crystal	space group	system	observed	method	mean atomic volume [Å^3/atom]
η2-AlCu	C2/m	initial space group C2/m	volume 14.03 Å³/atom (diffraction)	EAM (force field)	13.4